Calculated properties

CuIn5S4Se4 (Cmm2), -4.5% uniaxial strain along [010] by r2SCAN => atomic volume 25.9 Å^3/atom
Al₃B₅As₈ (P3m1) by r2SCAN+D3(BJ) => average DOS within approximately ±0.4 eV of the Fermi level 0.310 states/eV per atom
TlSbS₃ (Pnma) by r2SCAN => average DOS within approximately ±0.4 eV of the Fermi level 0.229 states/eV per atom
CaBr₂ (Pnnm), with the lattice vectors of CaCl₂ by PBEsol (remark: without LO-TO splitting) => highest optical phonon frequency at Γ 249 cm^-1
gamma-CuI, (111) in-plane biaxial strain of -0.75% by r2SCAN => atomic volume 27.5 Å^3/atom [observed: unstrained CuI (F-43m): volume = 29.08 Å³/atom (diffraction)]
Ba2CuCrF8 (Fmmm), +0.75% biaxial strain in the (100) plane by PBE => atomic volume 17.6 Å^3/atom
Cu₅Co₃ (Im3̄m) by r2SCAN+rVV10 => total magnetic moment per atom 0.70 μ_B/atom
HfZrSe₄ (I4̄m2), (001) in-plane biaxial strain of +2.25% by PBEsol => relative change in the (001) interplanar spacing -1.160 %